{"formula": "monoclinic ordered Mg0.5Cd0.5I2", "sg": "P2/m, #10", "case": "two-dimensional structure, 2 layers", "xc": "HSE06+D3", "computed smallest direct gap [eV]": 3.351}
{"formula": "NaAlH4", "sg": "I41/a", "case": "(101) surface, 4.5 Å film", "xc": "HISS", "computed smallest direct gap [eV]": 6.607}
{"formula": "orthorhombic In3AsSSe2", "sg": "Pmn2_1, #31", "case": "(1 0 0) slab, 4.1 Å film", "xc": "HSE06", "computed smallest direct gap [eV]": 2.837}
{"formula": "orthorhombic GaSBr", "sg": "Pmn2_1, #31", "case": "two-dimensional structure, 2 layers", "xc": "HSE06+D3", "computed smallest direct gap [eV]": 3.507}
{"formula": "monoclinic germanium dioxide (GeO2)", "sg": "C2/m, #12", "xc": "HISS", "computed smallest direct gap [eV]": 5.660, "expt.": "GeO2 (rutile, P42/mnm): band gap 4.68 eV (10 K, optical absorption)"}
{"formula": "monoclinic LaBrI2", "sg": "P2_1/m, #11", "case": "(0 0 1) slab, 15.0 Å film", "xc": "HSE06", "computed smallest direct gap [eV]": 3.736}
{"formula": "K2NaScF6", "case": "(100) film, about 12 Å thick, with Cl for the outermost F", "xc": "HSE06", "computed smallest direct gap [eV]": 5.802}
{"formula": "hexagonal BaAgP", "sg": "P6_3/mmc, #194", "case": "(11-20) slab, 11.1 Å film", "xc": "HSE06", "computed smallest direct gap [eV]": 0.811}
{"formula": "monoclinic Ge3Se2Te", "sg": "P2_1/m, #11", "case": "(0 1 0) slab, 6.1 Å film", "xc": "LDA", "computed smallest direct gap [eV]": 0.654}
{"formula": "trigonal InGaSeTe", "sg": "P3m1, #156", "xc": "HISS", "computed smallest direct gap [eV]": 0.941}
{"formula": "monoclinic sodium hexafluoroscandate (Na3ScF6)", "sg": "P2_1/c, #14", "xc": "PBEsol", "computed smallest direct gap [eV]": 6.977}
{"formula": "monoclinic Cs2CdAsH", "sg": "P2_1/m, #11", "xc": "N12-SX", "computed smallest direct gap [eV]": 2.163}